Calculations on monoclinic AgAuCl4 (C2/c) (-1% (001) biaxial strain) with r2SCAN+D3(BJ) yield a unit-cell edge length a of 12.30 Å, a unit-cell parameter b of 4.027 Å, a unit-cell edge length c of 13.14 Å, a ρ of 5.135 g/cm³, an average nearest-neighbour interatomic distance of 2.370 Å and a minimum first-shell coordination distance d_min of Au of 2.305 Å. As measured, AgAuCl4 (C2/c) has b = 4.101 Å (on the paper's own axes).
With DFT (r2SCAN), we obtain for orthorhombic SiO2 (C222_1) a unit-cell edge length a of 4.942 Å, a unit-cell parameter b of 8.844 Å, a unit-cell edge length c of 8.207 Å, a ρ of 2.225 g/cm³, an average nearest-neighbour interatomic distance of 1.607 Å and a minimum first-shell coordination distance d_min of O of 1.602 Å. Experimentally, SiO2 (C2221) has a = 5.034, b = 8.755, c = 8.212 Å (diffraction, on the paper's own axes) and a density of 2.26 g/cm³ (α-tridymite, natural mineral).
Calculations on hcp Zn (P63/mmc) (started as hcp) with DFT (r2SCAN) yield a unit-cell edge length a of 2.619 Å, a unit-cell edge length c of 4.834 Å, a ρ of 7.563 g/cm³, an average nearest-neighbour interatomic distance of 2.619 Å and a shortest distance between zinc and a neighbouring atom of 2.619 Å. In experiments on it, a = 2.665, c = 4.947 Å (293 K) and the density is 7.144 g/cm³ (polycrystal, 296 K, pure, soft, cast).
Calculations on Au2ZnSiS4 (Pmn21) (-2.4% biaxial strain in the (001) plane) with hybrid DFT (HSE06) yield a unit-cell edge length a of 7.269 Å, a unit-cell parameter b of 7.130 Å, a unit-cell edge length c of 6.508 Å, a ρ of 6.062 g/cm³, an average nearest-neighbour interatomic distance of 2.215 Å and a minimum first-shell coordination distance d_min of S of 2.125 Å.
With DFT (r2SCAN), we obtain for tetragonal Hf3Pd2 (I4/mmm) a unit-cell edge length a of 3.381 Å, a unit-cell edge length c of 16.70 Å, a ρ of 13.02 g/cm³, an average nearest-neighbour interatomic distance of 2.814 Å and a mean separation ⟨d⟩ between hafnium and its 8 closest neighbors of 2.986 Å.
Calculations on tetragonal ordered Hf0.5Zr1.5Cu (P4mm) with DFT (r2SCAN) yield a unit-cell edge length a of 3.202 Å, a unit-cell edge length c of 11.19 Å, a ρ of 8.386 g/cm³ and an average nearest-neighbour interatomic distance of 2.838 Å.
Calculations on orthorhombic In6PSb5 (C222) with DFT (r2SCAN) yield a unit-cell edge length a of 6.447 Å, a unit-cell parameter b of 19.31 Å, a unit-cell edge length c of 6.448 Å, a ρ of 5.497 g/cm³, an average nearest-neighbour interatomic distance of 2.735 Å and a minimum first-shell coordination distance d_min of P of 2.613 Å.
With DFT (r2SCAN), we obtain for Cu2InAuSn2 (P-4m2) a unit-cell edge length a of 4.393 Å, a unit-cell edge length c of 6.240 Å, a ρ of 9.325 g/cm³ and an average nearest-neighbour interatomic distance of 2.691 Å.
Calculations on trigonal AgAlS2 (P3m1) with DFT (r2SCAN) yield a unit-cell edge length a of 3.512 Å, a unit-cell edge length c of 6.848 Å, a ρ of 4.516 g/cm³ and an average nearest-neighbour interatomic distance of 2.409 Å. In the lab, AgAlS2 (P3m1) shows a = 3.5, c = 6.84 Å (diffraction). In the lab, AgAlS2 (chalcopyrite, I-42d) shows a density of 3.94 g/cm³.
Calculations on hexagonal TiCoSi (P-62m) with DFT (r2SCAN) yield a unit-cell edge length a of 5.971 Å, a unit-cell edge length c of 3.705 Å, a ρ of 5.875 g/cm³, an average nearest-neighbour interatomic distance of 2.398 Å, a minimum first-shell coordination distance d_min of Si of 2.310 Å and a distance from Si to its farthest first-shell neighbor of 2.602 Å.
Calculations on RuIrCuAl3 (P2/m) with DFT (PBEsol) yield a unit-cell edge length a of 5.054 Å, a unit-cell parameter b of 4.074 Å, a unit-cell edge length c of 5.096 Å, a ρ of 7.534 g/cm³, an average nearest-neighbour interatomic distance of 2.503 Å and a β (conventional cell) of 113.1 degrees.
With r2SCAN+D3(BJ), we obtain for monoclinic Nb3WS8 (C2/m) a unit-cell edge length a of 11.52 Å, a unit-cell parameter b of 6.655 Å, a unit-cell edge length c of 8.230 Å, a ρ of 5.293 g/cm³, an average nearest-neighbour interatomic distance of 2.444 Å and a β (conventional cell) of 134.4 degrees.
With HSE06+D3, we obtain for tetragonal GaPSe4 (P-42c) a unit-cell edge length a of 6.088 Å, a unit-cell edge length c of 9.289 Å, a ρ of 4.019 g/cm³ and an average nearest-neighbour interatomic distance of 2.251 Å.
Calculations on triclinic NbWRuNi (P-1) with DFT (r2SCAN) yield a unit-cell edge length a of 3.796 Å, a unit-cell parameter b of 3.853 Å, a unit-cell edge length c of 3.922 Å, a ρ of 12.64 g/cm³, an average nearest-neighbour interatomic distance of 2.704 Å and a mean separation ⟨d⟩ between tungsten and its 12 closest neighbors of 2.728 Å.
With rVV10, we obtain for Hf2TaSe4Te2 (C2/m) a unit-cell edge length a of 14.43 Å, a unit-cell parameter b of 3.768 Å, a unit-cell edge length c of 9.444 Å, a ρ of 7.596 g/cm³, an average nearest-neighbour interatomic distance of 2.705 Å and a β (conventional cell) of 109.3 degrees.
With DFT (PBEsol), we obtain for triclinic Cd2Mg3ZnTe6 (P1) a unit-cell edge length a of 7.822 Å, a unit-cell parameter b of 7.824 Å, a unit-cell edge length c of 7.827 Å, a ρ of 4.784 g/cm³ and an average nearest-neighbour interatomic distance of 2.722 Å.
With DFT (PBEsol), we obtain for rhombohedral CaCrF6 (R-3) (remark: doubtful) a unit-cell edge length a of 5.577 Å. When it is measured, a = 5.336, c = 14.153 Å (diffraction).
With hybrid DFT (HSE06), we obtain for orthorhombic ordered Mg0.5Hg0.5Te (Pmn2_1) a unit-cell edge length a of 4.620 Å, a unit-cell parameter b of 9.187 Å, a unit-cell edge length c of 6.509 Å, a ρ of 5.772 g/cm³, an average nearest-neighbour interatomic distance of 2.809 Å and a minimum first-shell coordination distance d_min of Hg of 2.836 Å.
With hybrid DFT (HSE06), we obtain for Ir4P4Te3S (R3) (+1.5% biaxial strain in the (0001) plane) a unit-cell edge length a of 8.493 Å, a unit-cell edge length c of 10.29 Å, a ρ of 10.13 g/cm³, an average nearest-neighbour interatomic distance of 2.382 Å, a minimum first-shell coordination distance d_min of Ir of 2.374 Å and a distance from Ir to its farthest first-shell neighbor of 2.602 Å.
Calculations on rhombohedral ordered InSe0.75S0.25 (R3m) (uniaxial strain ε = -0.5% along [11-20]) with r2SCAN+D3(BJ) yield a unit-cell edge length a of 3.984 Å, a unit-cell edge length c of 50.20 Å, a ρ of 5.273 g/cm³, an average nearest-neighbour interatomic distance of 2.611 Å, a minimum first-shell coordination distance d_min of Se of 2.631 Å and a distance from Se to its farthest first-shell neighbor of 2.635 Å.
Calculations on rhombohedral CsIrS2 (R-3m) with DFT (r2SCAN) yield a unit-cell edge length a of 3.769 Å, a unit-cell edge length c of 21.96 Å, a ρ of 7.178 g/cm³ and an average nearest-neighbour interatomic distance of 2.666 Å.
With DFT (r2SCAN), we obtain for cubic Sr2NF (Fd-3m) a unit-cell edge length a of 10.64 Å, a ρ of 4.588 g/cm³, an average nearest-neighbour interatomic distance of 2.617 Å and a mean separation ⟨d⟩ between strontium and its 6 closest neighbors of 2.664 Å. Experimentally, Sr2NF (Fd-3m) has a = 10.692 Å (single crystal, single-crystal X-ray diffraction).
Calculations on SrCaAgSb (F-43m) with DFT (r2SCAN) yield a unit-cell edge length a of 7.747 Å, a ρ of 5.105 g/cm³ and an average nearest-neighbour interatomic distance of 3.354 Å.
Calculations on rhombohedral CdZn6Te7 (R3m) with DFT (PBEsol) yield a unit-cell edge length a of 4.328 Å, a unit-cell edge length c of 74.45 Å, a ρ of 5.766 g/cm³ and an average nearest-neighbour interatomic distance of 2.636 Å.